{"formula": "WMoO6", "sg": "Amm2", "case": "-1% biaxial strain in the (001) plane", "xc": "DFT (PBEsol)", "remark": "without LO-TO splitting", "highest Γ-point phonon frequency [1/cm]": 997}
{"formula": "gray antimony (Sb)", "case": "-2.4% (0001) biaxial strain", "xc": "DFT-LDA", "volume per atom [Å3/atom]": 28.6, "experiment": "unstrained Sb (R-3m): volume = 29.96 Å³/atom (4 K, diffraction)"}
{"formula": "WC-type NbN", "sg": "P-6m2, no. 187", "xc": "revPBE", "remark": "doubtful: it includes the strain energy of another functional's geometry", "formation energy from the elements [eV/atom]": -1.02, "experiment": "NbN (hexagonal): formation enthalpy = -55.9 kcal/mol, or -1.21 eV/atom (298 K)"}
{"formula": "CrTaS2Se2", "sg": "P3m1", "xc": "rev-vdW-DF2", "formation energy from the elements [eV/atom]": -0.78}
{"formula": "Mo2CuCo", "sg": "P3m1, no. 156", "xc": "r2SCAN meta-GGA", "formation energy from the elements [eV/atom]": 0.36}
{"formula": "ordered Sn0.75Si0.25C", "sg": "P-43m, no. 215", "xc": "DFT (PBEsol)", "directional harmonic mean hole mass ⟨1/mh*⟩⁻¹ [m_e]": 0.497}
{"formula": "FeVO4", "sg": "Cmmm, no. 65", "xc": "PET-OMat-S (machine-learned potential)", "remark": "without LO-TO splitting", "highest Γ-point phonon frequency [1/cm]": 725}
{"formula": "ScInGa2O6", "sg": "R3, no. 146", "case": "+1.5% (0001) biaxial strain", "xc": "DFT-LDA", "electron effective mass m* [m_e]": 0.29}